DFT results

β-Li3PO4 (Pmn21) by AM05 => computed largest eigenvalue gap in the neighborhood of the Fermi level 6.117 eV, computed E$_{LUMO}$ − E$_{HOMO}$ 6.117 eV [experimental value: Li3PO4 (Pnma): optical gap = 8.16 eV (single crystal, 293 K, optical absorption edge at K = 100 cm-1)]
As1 S1 Sc2 (R$\bar{3}$m, No. 166), (10$\bar{1}$0) face, t$_{film}$ = 10.8 Å by DFT-LDA => WF 3.99 eV
Al3 Y3 Zn2 (Cmcm, No. 63) by OFR2 => density of states N(E) averaged over approximately E$_F$ ± 0.4 eV 0.674 states/eV per atom
Ti4Co3NiSi4 (Pm) by r2SCAN meta-GGA => Co–neighbour distance averaged over the 4 closest atoms 2.288 Å, Ni–neighbour distance averaged over the 4 closest atoms 2.308 Å
InAl2P2As (Cm), neutral Al vacancy (next to 2 As and 2 P), 36-atom cell by r2SCAN meta-GGA => avg. 1NN radial relaxation around the defect (+ outward, − inward) -0.042 Å, maximum host-atom displacement Δr$_{max}$ 0.151 Å
Ni2 Pt1 Ru3 (Pmma, No. 51), (100) face, t$_{film}$ = 7.4 Å by HSE06 hybrid DFT => computed bandgap 0.00 eV
Al2 As2 Ga1 P1 (Imm2, No. 44), (010) face, t$_{film}$ = 5.9 Å by revTPSS => conduction band minimum below the vacuum level 4.90 eV
Sc6RuP2 (P-62m), (10-10) surface, 18.5 Å film by MGGAC => density of states N(E) averaged over approximately E$_F$ ± 0.2 eV 0.910 states/eV per atom